Simulation summary

According to r2SCAN meta-GGA, wurtzite GaN co-doped with Sr (8.33% of cation sites) and Zr (8.33% of cation sites) (stress-free, one quasi-random Ga40Sr4Zr4N48 cell) (remark: not checked against measurements) has an a-axis length of 3.288 Å and a c of 5.272 Å.
At the r2SCAN meta-GGA level, LuRu in Pm3̄m, #221 shows a unit cell dimension a of 3.3123 Å. When it is measured, a = 3.329 Å (diffraction).
At the DFT-LDA level, zinc blende AlN with Cr on 41.7% of the cation sites (stress-free, one quasi-random Al28Cr20N48 cell) (remark: not checked against measurements; an electronic state is unsure) shows an a-axis length of 4.339 Å.
According to r²SCAN+rVV10, rock salt GaN with Lu on 33.3% of the cation sites (stress-free, one quasi-random Ga32Lu16N48 cell) (remark: not checked against measurements) has an a-axis length of 4.460 Å.
According to RPBE, MoPt₂ in Immm, #71 (remark: the lattice has imaginary phonons at 295 K in one or more functionals) has a unit cell dimension a of 2.794 Å, a b-axis lattice constant of 3.9914 Å and a lattice constant c of 8.4025 Å. Experiment gives MoPt2 (Immm) a = 2.765, b = 3.938, c = 8.296 Å (diffraction, on the paper's own axes).
According to r²SCAN+rVV10, ytterbium-doped GaN, rocksalt phase, doping level 16.7% of cation sites (stress-free, one quasi-random Ga40Yb8N48 cell) (remark: not checked against measurements) has an a-axis length of 4.333 Å.
According to DFT (PBEsol), rocksalt MgO with 1 Mg replaced by Ca in a supercell of 16 formula units (stress-free, space group Im-3m, pseudocubic axes a ≤ b ≤ c) (remark: not checked against measurements) has a unit-cell dimension a of 4.253 Å, a b lattice parameter of 4.253 Å, a lattice constant c of 4.253 Å and a cell volume per formula unit of 19.24 Å³.
According to DFT (PBEsol), perovskite SrHfO3 with 1 Sc for Hf and 1 interstitial H in 8 formula units (lowest arrangement found, stress-free, space group P1, pseudocubic axes a ≤ b ≤ c) (remark: not checked against measurements) has a unit-cell dimension a of 4.062 Å, a b lattice parameter of 4.080 Å, a lattice constant c of 4.083 Å, a cell volume per formula unit of 67.66 Å³, a mean octahedron–anion–octahedron bond angle of 155.9 ° and a largest absolute difference between a cell angle and 90° of 0.6 °.
According to DFT (PBEsol), D022 VNi₃ in I4/mmm, #139 has a unit cell dimension a of 3.480 Å and a lattice constant c of 7.111 Å. Experimentally, it has a = 3.55 Å (TiAl3 type (DO22)).
At the r²SCAN+rVV10 level, wurtzite AlN with Mg on 25% of the cation sites and Ta on 12.5% of the cation sites ((0001) film at -3% biaxial strain, one quasi-random Al30Mg12Ta6N48 cell) (remark: not checked against measurements) shows an a-axis length of 3.121 Å and a c of 5.181 Å.
At the DFT (PBEsol) level, RP-structured Ba₄Sn₃O₁₀ (stress-free, space group I4/mmm, the ideal Ruddlesden-Popper cell's axes a ≤ b) shows a unit-cell dimension a of 4.135 Å, a b lattice parameter of 4.135 Å, a lattice constant c of 29.635 Å and a cell volume per formula unit of 253.32 Å³.
At the DFT (PBEsol) level, a (001) superlattice of rutile TiO2 and ZrO2 (3 and 3 cation planes in turn, stress-free, space group Amm2, the ideal rutile cell's axes a ≤ b) (remark: not checked against measurements) shows a unit-cell dimension a of 4.733 Å, a b lattice parameter of 4.733 Å, a lattice constant c of 3.098 Å, a cell volume per formula unit of 34.71 Å³ and a largest absolute difference between a cell angle and 90° of 0.7 °.
At the DFT-LDA level, sphalerite-structure Al₀.₇₅Sc₀.₂₅N substituted with oxygen on 6.25% of the anion sites and compensating metal vacancies on 2.08% of the cation sites (stress-free, one quasi-random Al35Sc12N45O3 cell) (remark: not checked against measurements) shows an a-axis length of 4.456 Å.
At the DFT-LDA level, perovskite SrTiO3 with 3 Ba for Sr in 4 formula units (lowest arrangement found, (001) film clamped to the lattice of SrVO3, space group P4mm, pseudocubic axes a ≤ b) (remark: not checked against measurements; functionals give different forms of the perovskite cell; for one orientation of the dopants) shows a unit-cell dimension a of 3.776 Å, a b lattice parameter of 3.776 Å, a lattice constant c of 4.170 Å, a cell volume per formula unit of 59.46 Å³ and a mean octahedron–anion–octahedron bond angle of 170.6 °.
According to r2SCAN meta-GGA, layered hexagonal (held flat) AlN with Cr on 25% of the cation sites (stress-free, one quasi-random Al36Cr12N48 cell) (remark: not checked against measurements; an electronic state is unsure) has an a-axis length of 3.344 Å and a c of 4.126 Å.
According to DFT (PBEsol), TiAl3-type NbGa₃ has a unit cell dimension a of 3.774 Å and a lattice constant c of 8.679 Å. Experimentally, it has a = 3.793, c = 8.705 Å (293 K, diffraction).